TlAgS (space group Pnma)
functional: DFT-HSE06
computed direct band gap: 1.40 eV

NaOH (space group Pna21)
functional: DFT-PBE
cell volume per atom: 12 Å3/atom
expt.: NaOH (P21/m): volume = 10.98 Å³/atom (diffraction)

Br₆Cs₂Np (space group Fm3̄m, #225)
functional: r2SCAN+rVV10
ρ: 4.94 g cm⁻³
E_hull (compound itself excluded from the hull): -128 meV/atom
cohesive energy per atom: 3.65 eV/atom

K2WSe4 (space group Fd-3m)
functional: DFT-HSE06
computed direct band gap: 3.07 eV

BrNNb (space group R3̄m, #166)
functional: r2SCAN+rVV10
ΔEf: -1.2 eV/atom

Cl₃F₄InSc₂ (space group Immm, #71)
functional: r2SCAN+rVV10
computed direct band gap: 3.18 eV

Bi3IrI2 (space group C2/m)
functional: r2SCAN+rVV10
DOS at EF: 0.37 per eV per atom

CGaTa₂ (space group R3m, #160), (0001) slab
functional: DFT-r2SCAN
surface energy σ: 2.5 J/m^2

P₂PoS₅Sr₂ (space group P1̄, #2)
functional: DFT-r2SCAN
computed Eg: 1.9 eV

copper magnesium tin sulfide (space group Pm, #6), spin-paired calculation
functional: DFT-r2SCAN
bulk modulus: 77 GPa

Ag₅Te₄Tl₃ (space group Pm, #6)
functional: DFT-PBE
net magnetic moment μ: 0.0 μB/atom

ordered CsI₀.₂₅Br₀.₇₅ (space group Pm3̄m, #221)
functional: DFT-PBE
ΔEf: -1.7 eV/atom